Simulation summary

2H-lead iodide in P-3m1, trigonal, -2.4% biaxial strain in the (0001) plane
functional: GW (G₀W₀@PBE)
computed smallest direct gap: 3.045 eV
measured: unstrained PbI2 (hexagonal, P-3m1): band gap = 2.57 eV

ZrPCl in P3m1, trigonal
functional: DFT-PBE
effective mass of electrons: 1.13 m0

Y2ScInN4 in P2/m, -2.4% biaxial strain in the (001) plane, other dimensions held
functional: DFT (LDA)
effective mass of electrons: 0.22 m0

BiSb3Se4Te2 in Pm, +3% biaxial strain in the (001) plane
functional: HSEsol
computed smallest direct gap: 0.473 eV

PbSnI4 in R-3m, rhombohedral
functional: DFT (LDA)
reciprocal of the direction-averaged inverse hole effective mass: 0.490 m0
VRH shear modulus G: 8.71 GPa
polycrystalline Young's modulus (Hill): 22.79 GPa
elastic stiffness constant C11: 30.98 GPa
elastic stiffness constant C12: 13.86 GPa

MoTe2 (molybdenum ditelluride), 2D slab, +4.8% uniaxial strain along a shortest lattice vector, other dimensions held
functional: PBE0@PBE
E_vac − E_CBM: 3.28 eV

ordered CoNiGe0.5Si1.5 in Pm, monoclinic
functional: GFN1-xTB (tight binding)
VRH shear modulus G: 49.63 GPa
polycrystalline Young's modulus (Hill): 131.5 GPa
isotropic Poisson ratio (VRH): 0.325
aggregate compressional wave velocity VP: 5.516 km/s
polycrystalline transverse sound velocity: 2.807 km/s
elastic Debye temperature θD: 399.1 K

SnGeN2 in Ima2, -2.25% biaxial strain in the (001) plane
functional: DFT-PBEsol
reciprocal of the direction-averaged inverse hole effective mass: 0.565 m0
E_strained − E_unstrained: 11.45 meV/atom
half-trace of the in-plane stress tensor (compression negative): -5.959 GPa

Ba2SbI in P4/mmm, tetragonal, +2.4% biaxial strain in the (001) plane, other dimensions held
functional: revPBE+D3(BJ)
computed E_gap: 0.00 eV

B2 PtTi
functional: rSCAN
computed E_gap: 0.00 eV

NiTe2 (nickel ditelluride) in P6_3/mmc, hexagonal
functional: PBE+D3(BJ)
mean density of states in a window of roughly ±0.2 eV centred on EF: 0.511 states/eV per atom

TiTaNbC3 in P-3m1, trigonal
functional: SCAN
computed E_gap: 0.00 eV

Ag4AsF in R-3m, rhombohedral
functional: DFT-PBE
E_f: -0.23 eV atom⁻¹

GeSi13 in R3m, rhombohedral
functional: DFT-PBEsol
effective mass of electrons: 0.26 m0

L12 yttrium trialuminide in Pm-3m, cubic
functional: DFT-PBEsol
volume per atom: 18.8 Å³/atom

C15 yttrium dialuminide
functional: r2SCAN+SOC
volume per atom: 20.2 Å³/atom

Sr2TiMnO6 in P4/mmm, tetragonal
functional: DFT-PBEsol
remark: not the ground state
volume per atom: 11.3 Å³/atom

TiPtSi in F-43m, at 16 GPa
functional: DFT-PBE
a-axis length: 5.745 Å
volumetric mass density: 9.495 g/cm^3
average nearest-neighbor distance: 2.488 Å
average of the 4 shortest interatomic distances from the Ti site: 2.488 Å

Mn3Si in Fm-3m
functional: DFT-PBE
remark: doubtful: it includes the strain energy of another functional's geometry
E_f: -0.34 eV atom⁻¹
measured: formation enthalpy = -136.8 kJ/mol, or -0.35451 eV/atom

HfSTe in P3m1, trigonal
functional: optB88-vdW
remark: doubtful
mean density of states in a window of roughly ±0.2 eV centred on EF: 0.096 states/eV per atom

HfMoSe2Te2, sheet
functional: DFT-PBEsol
remark: doubtful
E_vac − EF: 4.59 eV

NaCrS2 (sodium chromium disulfide) in P-3m1, trigonal
functional: DFT (r2SCAN)
largest single-site spin moment (m_max): 2.866 μ_B
measured: NaCrS2 (O3-type layered, rhombohedral, R-3m): ordered moment = 3 μB (for Cr, quoted experimental value)

SnSi5C6 in C2, +0.8% biaxial strain in the (100) plane
functional: DFT-PBEsol
reciprocal of the direction-averaged inverse hole effective mass: 0.483 m0
E_strained − E_unstrained: 2.173 meV/atom
half-trace of the in-plane stress tensor (compression negative): 3.939 GPa

Zn3SiTe in Pmmm, orthorhombic
functional: DFT (LDA)
remark: doubtful
length of lattice vector c: 5.723 Å

PbTi2SnO6 in P4/mmm, tetragonal, at 3 GPa
functional: DFT-PBEsol
a-axis length: 3.890 Å
length of lattice vector c: 7.780 Å
volumetric mass density: 7.300 g/cm^3
average nearest-neighbor distance: 2.103 Å
shortest Pb nearest-neighbour distance: 2.751 Å
distance from lead to the furthest atom in its first coordination sphere: 2.764 Å

zinc-blende GeC in F-43m
functional: GW (G₀W₀@PBEsol)
computed smallest direct gap: 4.378 eV

rocksalt hafnium nitride, -1% uniaxial strain along [001]
functional: DFT (LDA)
mean density of states in a window of roughly ±0.2 eV centred on EF: 0.304 states/eV per atom
Fermi velocity averaged over the Fermi surface: 10.89 10⁵ m/s

CuSn3O4 in Pmm2, orthorhombic, on the lattice of CdSn3O4
functional: DFT-PBEsol
mean density of states in a window of roughly ±0.2 eV centred on EF: 0.292 states/eV per atom

BaPtSb in P-6m2, hexagonal
functional: DFT-PBEsol
a-axis length: 4.538 Å
length of lattice vector c: 4.884 Å
volumetric mass density: 8.660 g/cm^3
average nearest-neighbor distance: 2.940 Å
measured: a = 4.535, c = 4.884 Å

Ta2NbWO8 in P2/m
functional: PET-MAD-S 1.6 (machine-learned potential)
volume per atom: 11.6 Å³/atom

ordered Mg0.75Zn0.25O in Pm-3m, cubic
functional: DFT (LDA)
volume per atom: 9.3 Å³/atom

B2 ScRu in Pm-3m, +0.75% biaxial strain in the (001) plane
functional: DFT-PBE
remark: without LO-TO splitting
highest-frequency Γ mode without LO–TO splitting: 207 1/cm